First-principles data

rhombohedral TiTa3C2N2 (space group R-3m) (spin-orbit: if heavy) was studied in Eliashberg theory (on r2SCAN's linear response, with PBEsol's spin-orbit correction), where its superconducting transition temperature from isotropic Eliashberg theory equals 22.3 K, its T_c (anisotropic Eliashberg, r2SCAN, any SOC correction included) equals 22.2 K, its electron-phonon coupling constant equals 1.64, its Allen-Dynes logarithmic average frequency ω_ln (r2SCAN, any SOC correction included) equals 16.2 meV, its Sommerfeld coefficient γ (r2SCAN, SOC-corrected where applicable) equals 18.21 mJ/(mol K²) and its defect-free London length λ_L calculated with r2SCAN, including the spin-orbit correction if any equals 42 nm.
tetragonal TiNb2Se (space group P4/nmm) (spin-orbit: if heavy) was studied in isotropic Eliashberg theory in r2SCAN, where its superconducting transition temperature from isotropic Eliashberg theory equals 3.3 K.
rhombohedral In11S16 (space group R-3m) was studied in isotropic Eliashberg theory in r2SCAN, where its superconducting transition temperature from isotropic Eliashberg theory equals 0.0 K.
Within isotropic Eliashberg theory in r2SCAN, hexagonal ScS (space group P-6m2) (spin-orbit: if heavy) is found to have a superconducting transition temperature from isotropic Eliashberg theory of 2.2 K. In the lab, ScS (Fm-3m) shows a superconducting temperature of 4.8 K (by specific heat, on a polycrystal).
Within isotropic Eliashberg theory in r2SCAN, HfTa2Nb5 (space group P4/mmm) is found to have a superconducting transition temperature from isotropic Eliashberg theory of 18.7 K.
Within isotropic Eliashberg theory in r2SCAN, monoclinic Nb5C4N (space group C2/m) is found to have a superconducting transition temperature from isotropic Eliashberg theory of 20.1 K.
Within isotropic Eliashberg theory in r2SCAN, ScNi2B2C (space group I4/mmm) is found to have a superconducting transition temperature from isotropic Eliashberg theory of 22.8 K. In experiments on it, the superconducting temperature is 15.5 K (LuNi2B2C type).
Within isotropic Eliashberg theory in r2SCAN, cubic Ti8CN6 (space group Fm-3m) is found to have a superconducting transition temperature from isotropic Eliashberg theory of 2.9 K.
Ba3SrSi8 (space group P-3m1) (spin-orbit: if heavy) was studied in isotropic Eliashberg theory in r2SCAN, where its superconducting transition temperature from isotropic Eliashberg theory equals 0.0 K.
monoclinic In5S7 (space group C2/m) was studied in isotropic Eliashberg theory in r2SCAN, where its superconducting transition temperature from isotropic Eliashberg theory equals 0.0 K.
Within Eliashberg theory (on r2SCAN's linear response, with PBEsol's spin-orbit correction), trigonal Ge2Te3 (space group P-31m) (spin-orbit: if heavy) is found to have a superconducting transition temperature from isotropic Eliashberg theory of 1.5 K, a T_c (anisotropic Eliashberg, r2SCAN, any SOC correction included) of 1.7 K, an electron-phonon coupling constant of 0.61, an Allen-Dynes logarithmic average frequency ω_ln (r2SCAN, any SOC correction included) of 8.5 meV, a Sommerfeld coefficient γ (r2SCAN, SOC-corrected where applicable) of 9.88 mJ/(mol K²) and a defect-free London length λ_L calculated with r2SCAN, including the spin-orbit correction if any of 107 nm.
Within isotropic Eliashberg theory in r2SCAN, Mo6IrGe (space group Pm-3) is found to have a superconducting transition temperature from isotropic Eliashberg theory of 0.4 K.
Within isotropic Eliashberg theory in r2SCAN, orthorhombic Li6SrCa6 (space group Immm) is found to have a superconducting transition temperature from isotropic Eliashberg theory of 0.0 K.
Within isotropic Eliashberg theory in PBEsol, Y3CO (space group Fddd) is found to have a superconducting transition temperature from isotropic Eliashberg theory of 0.0 K.
Within isotropic Eliashberg theory in r2SCAN, ZrRhIn (space group P-62m) is found to have a superconducting transition temperature from isotropic Eliashberg theory of 5.4 K.
rhombohedral Hf2ZrTiN4 (space group R-3m) was studied in isotropic Eliashberg theory in PBEsol, where its superconducting transition temperature from isotropic Eliashberg theory equals 7.1 K.
Within Eliashberg theory (on r2SCAN's linear response, with PBEsol's spin-orbit correction), monoclinic Nb2PdTe6 (space group C2/m) (spin-orbit: if heavy) is found to have a superconducting transition temperature from isotropic Eliashberg theory of 2.2 K, a T_c (anisotropic Eliashberg, r2SCAN, any SOC correction included) of 2.8 K, an electron-phonon coupling constant of 0.89, an Allen-Dynes logarithmic average frequency ω_ln (r2SCAN, any SOC correction included) of 4.5 meV, a Sommerfeld coefficient γ (r2SCAN, SOC-corrected where applicable) of 12.11 mJ/(mol K²) and a defect-free London length λ_L calculated with r2SCAN, including the spin-orbit correction if any of 158 nm.
Within isotropic Eliashberg theory in r2SCAN, orthorhombic MgCoB4 (space group Cmmm) (spin-orbit: if heavy) is found to have a superconducting transition temperature from isotropic Eliashberg theory of 0.0 K.
tetragonal ordered Zr0.75Ti0.25N (space group I4/mmm) was studied in isotropic Eliashberg theory in PBEsol, where its superconducting transition temperature from isotropic Eliashberg theory equals 12.2 K.
orthorhombic YMg5Zr4 (space group Cmmm) (spin-orbit: if heavy) was studied in isotropic Eliashberg theory in r2SCAN, where its superconducting transition temperature from isotropic Eliashberg theory equals 1.7 K.
Within isotropic Eliashberg theory in r2SCAN, In3O (space group P-3m1) (spin-orbit: if heavy) is found to have a superconducting transition temperature from isotropic Eliashberg theory of 6.0 K.
Within isotropic Eliashberg theory in PBEsol, hexagonal V5CN4 (space group P-6m2) is found to have a superconducting transition temperature from isotropic Eliashberg theory of 0.0 K.
Within isotropic Eliashberg theory in r2SCAN, beta-Nb2C is found to have a superconducting transition temperature from isotropic Eliashberg theory of 0.0 K.
monoclinic HfZr5N5 (space group C2/m) was studied in isotropic Eliashberg theory in r2SCAN, where its superconducting transition temperature from isotropic Eliashberg theory equals 4.6 K.